{"formula": "In3CuK2Se6", "sg": "No. 15", "xc": "rev-vdW-DF2", "lattice constant a [Å]": 11.538, "lattice constant b [Å]": 11.545, "lattice constant c [Å]": 21.409, "cell angle β [degrees]": 97.91}
{"formula": "ICl", "sg": "P21/c", "experiment": "volume 35.72 Å³/atom (diffraction)", "xc": "r2SCAN meta-GGA", "volume [Å³/atom]": 37.3}
{"formula": "monoclinic NbSmO4", "experiment": "band gap 4.95 eV (monoclinic fergusonite, powder, UV-vis diffuse reflectance)", "xc": "PBE+D3", "remark": "4f levels left out", "calculated band gap [eV]": 3.72}
{"formula": "NaBrO3", "sg": "No. 198", "experiment": "longitudinal speed of sound 3.954 km/s (cubic, single crystal, 298 K, Hill average of single-crystal constants, adiabatic, ultrasonic pulse), transverse speed of sound 2.236 km/s (cubic, single crystal, 300 K, Hill average of single-crystal constants, adiabatic, ultrasonic pulse), Debye temperature 217 K (from elastic constants, BrO3 counted as one unit)", "xc": "AM05", "longitudinal speed of sound [km/s]": 3.69, "transverse speed of sound [km/s]": 2.17, "Debye temperature [K]": 286}
{"formula": "rhodochrosite (MnCO3)", "experiment": "bulk modulus 108 GPa (compression equation of state)", "xc": "PBE, Reuss's bound, as under hydrostatic pressure", "bulk modulus [GPa]": 90}
{"formula": "γ-CuBr", "sg": "F-43m", "experiment": "C44 14.7 GPa", "xc": "PBE0", "elastic constant C33 [GPa]": 50.7, "elastic constant C44 [GPa]": 17.0, "elastic constant C66 [GPa]": 17.0}
{"formula": "Rh", "sg": "Fm-3m", "experiment": "C44 184 GPa (fcc, 300 K)", "xc": "PBE0", "elastic constant C33 [GPa]": 479, "elastic constant C44 [GPa]": 216, "elastic constant C66 [GPa]": 216}
{"formula": "rhombohedral Sb2Te3", "sg": "No. 166", "experiment": "volume 31.24 Å³/atom (diffraction)", "xc": "HSEsol", "volume [Å³/atom]": 31.8}
{"formula": "CsCl-type TlBr", "experiment": "volume 31.52 Å³/atom (diffraction)", "xc": "AM05", "volume [Å³/atom]": 31.3}
{"formula": "tetragonal rutile SnO2", "case": "structure from r2SCAN relaxation", "experiment": "band gap 3.5 eV (rutile)", "xc": "QSGW with the vertex", "calculated band gap [eV]": 4.08}
{"formula": "antifluorite Mg2Sn", "sg": "Fm-3m", "experiment": "volume 25.73 Å³/atom (diffraction)", "xc": "r²SCAN+D3", "volume [Å³/atom]": 25.2}
{"formula": "C15 V2Ta", "xc": "revTPSS", "energy of formation [eV/atom]": -0.11}
{"formula": "huntite-type YAl3B4O12", "xc": "r2SCAN meta-GGA", "energy of formation [eV/atom]": -3.08}
{"formula": "chalcopyrite InCuSe2", "experiment": "a = 5.78 Å (chalcopyrite, 300 K)", "xc": "AM05", "lattice constant a [Å]": 5.782, "lattice constant c [Å]": 11.624}
{"formula": "chalcopyrite InLiTe2", "sg": "No. 122", "experiment": "band gap 1.5 eV (tetragonal, direct)", "xc": "B3LYP", "calculated band gap [eV]": 2.40}
{"formula": "In3Lu5", "sg": "No. 193", "xc": "BLYP", "volume [Å³/atom]": 28.3}
{"formula": "Na2Te", "sg": "No. 225", "case": "structure from r2SCAN with the rVV10 vdW correction", "xc": "r²SCAN0", "calculated least direct gap [eV]": 3.89}
{"formula": "ZrSe3", "sg": "P21/m", "experiment": "volume 23.74 Å³/atom (diffraction)", "xc": "PBE+D3", "volume [Å³/atom]": 23.1}
{"formula": "trirutile Ta2ZnO6", "xc": "revPBE", "remark": "of the electrons alone, at long wavelengths", "refractive index": 2.35, "birefringence": 0.0772}
{"formula": "VPbO3Cl", "sg": "No. 62", "experiment": "a = 10.03, b = 5.273, c = 7.173 Å (295 K, powder X-ray diffraction, on the paper's own axes)", "xc": "vdW-DF-cx", "lattice constant a [Å]": 10.016, "lattice constant b [Å]": 5.255, "lattice constant c [Å]": 7.113}
{"formula": "sphalerite (ZnS)", "experiment": "band gap 3.68 eV (zinc blende, direct, bulk)", "xc": "PBE+D3", "calculated least direct gap [eV]": 2.18}
{"formula": "V3LiO8", "sg": "No. 11", "xc": "r²SCANh", "remark": "without LO-TO splitting", "top optical phonon [cm-1]": 1095}
{"formula": "Hg3AsS4Br", "sg": "No. 186", "case": "structure from r2SCAN relaxation", "xc": "G₀W₀@r²SCAN, plus r²SCAN's shift by spin-orbit coupling", "calculated least direct gap [eV]": 2.88}
{"formula": "Sn2Ga2S5", "sg": "No. 33", "xc": "r²SCAN+rVV10, corrected for spin-orbit coupling", "energy of formation [eV/atom]": -0.69}